Simulation summary

BEEF-vdW predicts that ordered Hg₀.₂₅Cd₀.₇₅O (Pmmm) (remark: without LO-TO splitting) has a highest-frequency Γ mode without LO–TO splitting of 369 cm^-1.

MACE-MPA-0 (machine-learned potential) gives V₆Mo₃ZnSn₂ (Immm) a bulk modulus B_0 of 180 GPa.

SevenNet-0 (machine-learned potential) gives Fe7Pt (Im-3m) a heat of formation of -0.09 eV/atom.

DFT-PBEsol predicts that Ga₄Al₂P₃As₃ (P4̄m2) has a polycrystalline shear wave velocity of 3.307 km s⁻¹ and a Debye temperature (elastic) of 393.6 K.

hybrid DFT (HSE06) gives Co2Si (Fm-3m) (+1% biaxial strain in the (001) plane) a DOS within ~0.2 eV of E_F of 0.517 states/eV per atom, a degree of spin polarisation around E_F of -68.58 %, a maximum site-projected spin moment of 0.772 μ_B, a strain energy E_s of 2.273 meV per atom and a mean in-plane stress σ_∥ (positive = tensile) of 2.960 GPa.

TM predicts that Ti₅CN₄ (P6̄m2) has a DOS within ~0.2 eV of E_F of 0.738 states/eV per atom, a degree of spin polarisation around E_F of 9.57 % and a maximum site-projected spin moment of 0.385 μ_B.

SCAN gives ZrPtSi (Pnma) a computed E_g of 0.00 eV.

DFT (r2SCAN) gives indium(III) sulfide (In₂S₃) (R3̄c) a V/N of 22.3 Å^3/atom. In the lab, In2S3 (R-3c) shows a volume of 21.83 Å³/atom (diffraction).